HSE06 hybrid DFT gives Cu2HgSnSe2Te2 in Fmm2 (-0.5% uniaxial strain along [010]) (remark: doubtful) a theoretical bandgap energy of 0.24 eV.
B3PW91 predicts that β-Ga2O3 in C2/m (+1.2% biaxial strain in the (100) plane) has a theoretical bandgap energy of 4.33 eV. Measurements on unstrained Ga2O3 (beta, monoclinic, C2/m) find a band gap of 4.6 eV (powder, 300 K, diffuse reflectance).